compound  space group  case  theory  result  expt.
Pt₂IrNiSi₄ (platinum iridium nickel silicide)  Pm  uniaxial strain ε = +1.5% along [001]  DFT-PBE  cell length a 5.446 Å; cell length b 3.492 Å; cell length c 6.090 Å; mass density 10.80 g/cm^3; mean distance to the closest neighbouring atom 2.400 Å; minimum first-shell distance around Ni 2.377 Å  -
PbO (lead oxide)  P4/nmm  keeping the SnO lattice  DFT (LDA)  computed minimum direct energy gap 1.513 eV  unstrained PbO (P4/nmm): smallest direct gap = 2.84 eV (300 K, optical absorption)